| crystal | symmetry | system | functional | remark | result | measured |
|---|---|---|---|---|---|---|
| L21 DyAu2In | - | - | DFT (PBE) | 4f levels left out | calculated band gap 0.00 eV | - |
| NiO | P63/mmc | transition: Néel | r2SCAN+U fit to orders, Monte Carlo | - | Néel temperature by the fit to orders 306 K | NiO (phase not stated): Néel temperature = 250 °C (approximate, from property anomalies) |
| OsIrB2 | P-6m2 | - | DFT (r2SCAN) | - | formation energy -0.22 eV per atom | - |
| potassium monoferrite (KFeO2) | Ima2 | - | DFT (r2SCAN) | - | formation energy -1.78 eV per atom | KFeO2 (Pbca): formation enthalpy = -691 kJ/mol (298 K, thermochemical tables) |
| Nd2ZnAl | Fm-3m | - | DFT (r2SCAN) | - | density 6.17 g/cm³; energy above competing phases 28 meV/atom; states at Fermi level 0.76 per eV per atom | - |
| YHf2NbO8 | P1 | - | DFT (r2SCAN) | - | calculated band gap 3.53 eV | - |
| M-fergusonite lutetium orthoniobate | - | - | r2SCAN+rVV10 | - | magnetic moment 0.00 μB per atom | - |
| NaDyO2 | C2/c | - | hybrid DFT (HSE06) | 4f levels left out | calculated least direct gap 5.92 eV | - |
| disilver tungstate (Ag2WO4) | Fmm2 | - | hybrid DFT (HSE06) | - | magnetic moment 0.00 μB per atom | - |
| LuNiB4 | Pbam | - | DFT (r2SCAN) | - | density 8.34 g/cm³; cohesive energy 6.22 eV/atom; states at Fermi level 0.29 per eV per atom | - |
| Li2CuN | Pnma | - | r2SCAN+rVV10 | - | magnetic moment 0.00 μB per atom | - |
| V4C3H2 | R-3m | - | DFT (r2SCAN) | - | bulk modulus 266 GPa | - |
| Li3V4O8 | C2/m | - | r2SCAN+U | - | density 4.10 g/cm³; energy above competing phases 43 meV/atom | - |
| KCu2O2 | Cmcm | - | DFT (r2SCAN) | - | density 4.65 g/cm³; energy above competing phases -9 meV/atom; cohesive energy 3.83 eV/atom | - |
| Cs2KInBr6 | Fm-3m | - | hybrid DFT (HSE06) | - | calculated least direct gap 3.77 eV | - |
| KNaTa2O6 | I4/mmm | - | DFT (r2SCAN) | - | magnetic moment 0.00 μB per atom | - |
| Mg5Ti3Ni2 | P4/mmm | - | DFT (PBE) | - | volume 18.4 Å³ per atom | - |
| Li5MnCl7 | P2/m | - | r2SCAN+U+rVV10 | - | formation energy -1.92 eV per atom | - |
| zinc hydroxide fluoride (Zn(OH)F) | R3m | - | r2SCAN+rVV10 | - | magnetic moment 0.00 μB per atom | - |
| Sc3C2Cl | P-3m1 | - | hybrid DFT (HSE06) | - | calculated band gap 1.26 eV | - |
| La2NI | P63/mmc | - | r2SCAN+rVV10 | - | formation energy -1.53 eV per atom | - |
| Li3PtGe | P-6 | - | DFT (r2SCAN) | - | calculated band gap 0.00 eV | - |
| Fe3AlO6 | Pna21 | - | hybrid DFT (HSE06) | - | largest atomic moment 3.91 μB; magnetisation 0.00 T; lead of parallel spins over the best other order -200 meV per magnetic atom | - |
| CuHgO2 | P21/c | - | r2SCAN+rVV10 | - | largest atomic moment 0.61 μB; magnetisation 0.00 T; lead of parallel spins over the best other order -21 meV per magnetic atom | - |